Simulation summary

Q: What does DFT (r2SCAN) give for hexagonal MoWN2 (P-6m2) (at 5 GPa)?
A: The calculated band-gap energy is 0.00 eV.

Q: What does GW (G0W0 from HSE06) give for monoclinic Li2CdTe2 (P21/m) (at 0.5 GPa)?
A: The calculated band-gap energy is 1.79 eV.

Q: What does DFT (PBEsol) give for rhombohedral W3Ti2Si2C7 (R3m) (+2% uniaxial strain along [0001])?
A: The calculated band-gap energy is 0.00 eV.

Task: estimate the optB88-vdW result for monoclinic Au3AsSeS2 (Cm).
Answer: calculated band-gap energy 0.00 eV

Task: estimate the hybrid DFT (HSE06) result for rhombohedral Na2MnTeO6 (R3) (spins alternating (10-11) planes).
Answer: calculated band-gap energy 4.14 eV

Task: estimate the DFT (PBEsol) result for orthorhombic Cd2Pb2S2SeTe (Amm2) (on the lattice of Cd2Hg2S2SeTe).
Answer: calculated band-gap energy 0.00 eV

Q: What does rMS-RPBEl give for hexagonal FeZn2Al6 (P-62m) (-0.5% biaxial strain in the (0001) plane)?
A: The calculated band-gap energy is 0.00 eV.

Q: What does mBEEF give for monoclinic NiWO4 (P2/c) (+1.5% uniaxial strain along [010])?
A: The calculated band-gap energy is 1.74 eV.
Experimentally, unstrained NiWO4 (monoclinic wolframite, P2/c) has a band gap of 3.0 eV (powder, 300 K, optical absorption).

Task: estimate the DFT (r2SCAN) result for V8Cr (I4/mmm).
Answer: calculated band-gap energy 0.00 eV

Q: What does DFT (LDA) give for BaBPO5 (P3221)?
A: The calculated band-gap energy is 5.66 eV.

Task: estimate the DFT (PBEsol) result for orthorhombic ThTlAuSe3 (Cmcm).
Answer: calculated band-gap energy 1.44 eV

Q: What does DFT (r2SCAN) give for orthorhombic NbWIrCu (Pmm2)?
A: The calculated band-gap energy is 0.00 eV.

Task: estimate the WC result for CuHg2AlSe4 (Cm) (+2% uniaxial strain along [001]).
Answer: calculated band-gap energy 0.00 eV

Q: What does hybrid DFT (HSE06) give for tetragonal NiSiP2 (P-4m2) (+1% biaxial strain in the (001) plane)?
A: The calculated band-gap energy is 0.00 eV.

Task: estimate the HSE06+D3 result for triclinic C26H10F2N4S2 (P-1).
Answer: calculated band-gap energy 0.91 eV

Q: What does PBEsol+DMFT give for orthorhombic Ti4PdCu (Cmmm)?
A: The calculated band-gap energy is 0.00 eV.